First-principles data

Calculations on Ba2Ca2Zn2AsPBi2 [Cm] (at a pressure of 1.5 GPa) with TASK yield a computed smallest direct gap of 1.166 eV.
Calculations on SrAg2Te2 [P-3m1] with rev-vdW-DF2 yield a computed smallest direct gap of 0.623 eV.
Calculations on NiGe3S2Te2 [R-3m] with DFT (r2SCAN) yield a density of states within about 0.2 eV of the Fermi level of 0.544 states/eV per atom.
Calculations on SrRu2Ga5 [Immm] with hybrid DFT (HSE06) yield a volume of 18.7 Å³/atom.
Calculations on IrFe7 [I4/mmm] with DFT (r2SCAN) yield a density of states within about 0.2 eV of the Fermi level of 0.592 states/eV per atom, a spin polarisation near the Fermi level of -26.07 % and a largest spin moment on one atom of 2.832 μB.
With r2SCAN+SOC, we obtain for Al3Zn5La2 [P-4m2] (at a pressure of 4.5 GPa) a volume of 18.9 Å³/atom.
With rVV10, we obtain for C4H4FN3O [P21/c] a mean electron effective mass of 3.61 m_e.
With HSE06+BSE, we obtain for AlScY2O6 [C2/m] a refractive index at 589 nm with excitons of 2.083.
With r2SCAN+rVV10, we obtain for Zn2In2O5 [P-3m1] (constrained to the Sc2Zn2O5 lattice) a computed band gap of 1.65 eV. Measurements on Zn2In2O5 (phase not stated) find a band gap of 2.9 eV (3.6e+20 carriers per cm³).
Calculations on GaInSb2 [P4/mmm] (+2% [110] uniaxial strain) with DFT-LDA (remark: doubtful: the k-mesh, or the interpolation on it, may be too coarse) yield an energy relative to the unstrained cell of 3.485 meV/atom and a uniaxial stress, positive in tension of 2.026 GPa.
Calculations on Fe2MnB4 [Immm] with SCAN+rVV10 yield a density of states within about 0.2 eV of the Fermi level of 0.537 states/eV per atom, a spin polarisation near the Fermi level of -49.17 % and a largest spin moment on one atom of 2.131 μB.
Calculations on C24H56BiI9N4 [P-1] with PET-MAD-S 1.6 (machine-learned potential) yield a formation energy of -0.26 eV/atom.
Calculations on CrV2TiN4 [P2/m] with MACE-MPA-0 (machine-learned potential) yield a volume of 8.7 Å³/atom.
Calculations on RuPbO3 [Pnma] (at a pressure of 2 GPa) with DFT (PBEsol) yield a lattice constant a of 5.529 Å, a lattice constant b of 7.687 Å, a lattice constant c of 5.623 Å, a density of 9.902 g/cm³, a mean distance to the nearest neighbour of 2.081 Å and a shortest distance from Pb to its first shell of neighbours of 2.477 Å.
Calculations on SnCoCuAu [Ama2] with PET-OMat-S (machine-learned potential) yield a volume of 15.4 Å³/atom.
Calculations on SnZn4Te5 [Imm2] with hybrid DFT (HSE06) yield a computed band gap of 1.38 eV.
Calculations on Ga3PdAgRhY3 [P-6] (+1.5% [11-20] uniaxial strain) with CHGNet 0.3.0 (machine-learned potential) yield an energy relative to the unstrained cell of 0.267 meV/atom and a uniaxial stress, positive in tension of 0.275 GPa.
With hybrid DFT (HSE06), we obtain for AlIn5P6 [Pm] a mean distance from the P site to its 4 nearest neighbours of 2.523 Å.
Calculations on CrTa2S6 [P-31m] with r2SCAN+D3(BJ) yield a volume of 19.3 Å³/atom.
Calculations on AlIrZrBe [P-42m] with DFT (r2SCAN) yield a density of 8.740 g/cm³, a mean distance to the nearest neighbour of 2.588 Å, a lattice constant a of 6.340 Å and a lattice constant c of 6.039 Å.
Calculations on Ca6SiGeO2 [P4/mmm] with hybrid DFT (HSE06) yield an elastic constant C33 of 136.8 GPa, an elastic constant C44 of 55.38 GPa, a Poisson's ratio (Hill average) of 0.164, a longitudinal speed of sound in a polycrystal of 6.802 km/s, a transverse speed of sound in a polycrystal of 4.313 km/s and an elastic Debye temperature of 512.8 K.
Calculations on C40H24S2 [P-1] (at a pressure of 1 GPa) with rVV10 yield a lattice constant a of 7.174 Å, a lattice constant b of 8.385 Å, a lattice constant c of 11.67 Å, a density of 1.506 g/cm³, a mean distance to the nearest neighbour of 1.182 Å and a shortest distance from C to its first shell of neighbours of 1.085 Å. When C40H24S2 (P-1) is measured, a = 7.505, b = 8.63, c = 11.651 Å (single crystal, 200 K, single-crystal X-ray diffraction, on the paper's own axes).
Calculations on strontium trisulfide [Aea2] with DFT (PBEsol) yield a computed band gap of 0.86 eV.
With PET-MAD-S 1.6 (machine-learned potential), we obtain for B5N4As [Imm2] a shear modulus (Hill average) of 267.9 GPa, a Young's modulus (Hill average) of 615.0 GPa, a Poisson's ratio (Hill average) of 0.148, a Vickers hardness (empirical estimate) of 40.45 GPa, a longitudinal speed of sound in a polycrystal of 12.27 km/s and a transverse speed of sound in a polycrystal of 7.890 km/s.